{"compound": "PaAuSn", "space_group": "P63/mmc", "method": "GGA-PBEsol", "volume [Å3/atom]": 22}
{"compound": "Tl4PbBi3", "space_group": "P3m1", "method": "r²SCAN", "volume [Å3/atom]": 33}
{"compound": "half-Heusler LiMgP", "space_group": "F-43m", "method": "r2SCAN+rVV10", "volume [Å3/atom]": 18}
{"compound": "C15 ZrMo2", "space_group": "Fd-3m", "method": "r²SCAN", "volume [Å3/atom]": 18, "measured": "volume = 18.15 Å³/atom (diffraction)"}
{"compound": "Cd2AsI", "space_group": "Pmc21", "method": "HSE06+D3", "volume [Å3/atom]": 32}
{"compound": "Ir2Pt4InSn", "space_group": "P4/mmm", "method": "r²SCAN", "volume [Å3/atom]": 16}
{"compound": "LiH", "space_group": "P63/mmc", "method": "r²SCAN", "volume [Å3/atom]": 9, "measured": "LiH (Fm-3m): volume = 8.45 Å³/atom (diffraction)"}
{"compound": "Hg2GeTe4", "space_group": "Pc", "method": "r2SCAN+rVV10", "volume [Å3/atom]": 33}
{"compound": "DyFe3Te4", "space_group": "C2/m", "method": "r²SCAN", "volume [Å3/atom]": 25}
{"compound": "MgBeS2", "space_group": "Pna21", "method": "r²SCAN", "volume [Å3/atom]": 18}
{"compound": "SnGeSe2", "space_group": "R3m", "method": "r2SCAN+rVV10", "volume [Å3/atom]": 26}
{"compound": "Rb2AgInSb2", "space_group": "Ibam", "method": "r2SCAN+rVV10", "volume [Å3/atom]": 33}